Computed values

Compound, Symmetry, System, Method, Remark, Highest phonon wavenumber at q = 0 (without LO–TO splitting) [cm-1], measured
La-Ti-Pt-Zn compound LaTiPt₂Zn, I4̄m2, -, DFT-HSE06, without LO-TO splitting, 224, -
NiS2, P-3m1, on the lattice of NiSe2, r2SCAN+rVV10, without LO-TO splitting, 332, unstrained NiS2 (Pa-3): highest zone-centre phonon = 490 cm⁻¹ (Raman)